Calculated properties

When MgAgZn2Te4 (Ama2) is calculated with SOGGA, the formation energy per atom is -0.29 eV/atom.
When KLiTlSb (R3m) is calculated with PET-OMAD-S (machine-learned potential), the formation energy per atom is -0.38 eV/atom.
When RuSi2 (P4/mmm) is calculated with HSE (remark: doubtful: it includes the strain energy of another functional's geometry), the formation energy per atom is -0.55 eV/atom. Measurements on RuSi2 (phase not stated) find a formation enthalpy of -16 kcal/mol, or -0.231 eV/atom (298 K).
When rock-salt HgS is calculated with GGA-PBEsol (remark: doubtful), the formation energy per atom is -0.08 eV/atom. In the lab, HgS (cinnabar, P3121) shows a formation enthalpy of -13.9 kcal/mol (298 K).
We ran HSE on hexagonal WC (P-6m2) (remark: doubtful: it includes the strain energy of another functional's geometry) and found that its formation energy per atom is -0.20 eV/atom. As measured, WC (P-6m2) has a formation enthalpy of -38 kJ/mol (298 K).
We ran r2SCAN+D3(BJ) on C6F8O4 (P-1) and found that its formation energy per atom is -1.39 eV/atom.
We ran GGA-PBEsol on Pb5Bi2O2 (P4/mmm) and found that its formation energy per atom is -0.40 eV/atom.
We ran r²SCAN on In3Ga2N3Sb2 (Imm2) and found that its formation energy per atom is -0.11 eV/atom.
When MgCdZn4Se6 (P3m1) is calculated with WC, the formation energy per atom is -0.69 eV/atom.
We ran r²SCAN on SrPbO3 (R-3c) and found that its formation energy per atom is -1.91 eV/atom. Measurements on SrPbO3 (Pnma) find a formation enthalpy of -949.4 kJ/mol (powder, 298.15 K, isoperibol solution calorimetry in 6M HCl).
When Ti2Zn3Rh3 (R-3m) is calculated with rMS-RPBEl (remark: doubtful: it includes the strain energy of another functional's geometry), the formation energy per atom is -0.44 eV/atom.
When ZrTiSi (P4/nmm) is calculated with MACE-MPA-0 (machine-learned potential), the formation energy per atom is -0.49 eV/atom.